Calculated properties

We ran PBEsol on VNbCSn in P3̄m1 and found that its volume per atom is 14 Å^3/atom.
When RuO₄ in C2/c (at 1.5 GPa) is calculated with HSE06+D3, the volume per atom is 15 Å^3/atom.
We ran PBEsol on β-cristobalite SiO₂ in I4̄2d (remark: without LO-TO splitting) and found that its highest phonon wavenumber at q = 0 (without LO–TO splitting) is 1102 1/cm. When SiO2 (rutile (stishovite), P42/mnm) is measured, the highest zone-centre phonon is 967 cm⁻¹ (Raman scattering).
When ordered In₀.₅Al₀.₂₅Ga₀.₂₅Se in P1 is calculated with LDA, the calculated energy band gap is 0.3 eV.
We ran r2SCAN+D3(BJ) on ordered Cs₀.₅K₀.₅InO in Cm and found that its average electronic part of the relative permittivity is 5.104 and its isotropically averaged refractive index n(λ → ∞) is 2.259.
We ran r2SCAN+D3(BJ) on GaAl₂In₂BAs₆ in Cm and found that its CBM effective mass is 0.10 m_e.
We ran HSE06+D3 on GeNH6F in R3m and found that its calculated minimum direct energy gap is 6.484 eV.
When NaYW₂O₈ in I4̄ is calculated with PBEsol, the stiffness matrix element C33 is 129.0 GPa, the stiffness matrix element C44 is 24.85 GPa, the Poisson's ratio (Voigt–Reuss–Hill average) is 0.343, the longitudinal wave velocity of the polycrystalline aggregate is 4.232 km s⁻¹, the transverse acoustic velocity v_T in polycrystalline form is 2.067 km s⁻¹ and the Debye temperature (elastic) is 298.1 K.
We ran r²SCAN on B2 FeSi and found that its stiffness matrix element C44 is 110.0 GPa, its Poisson's ratio (Voigt–Reuss–Hill average) is 0.292, its longitudinal wave velocity of the polycrystalline aggregate is 8.048 km s⁻¹, its transverse acoustic velocity v_T in polycrystalline form is 4.365 km s⁻¹ and its Debye temperature (elastic) is 669.5 K. In the lab, FeSi (B20, P213) shows a Debye temperature of 680 K (from elastic constants).
We ran r2SCAN+D3(BJ)-ATM on α-cristobalite GeO₂ in P4₁2₁2 (+2% equibiaxial strain in (110)) and found that its energy relative to the unstrained structure is 1.593 meV/atom and its mean in-plane normal stress in the tension-positive convention is 0.877 GPa.
When TlBiF₄ in R3̄m is calculated with PBEsol (remark: doubtful: two programs disagree under PBEsol), the ε_s is 40.
When ordered LiZnAs₀.₅P₀.₅ in Cm (under uniaxial strain of +2.4% in the [100] direction) is calculated with PBEsol, the energy relative to the unstrained structure is 2.892 meV/atom and the stress along the uniaxial loading direction (positive for tension) is 2.470 GPa.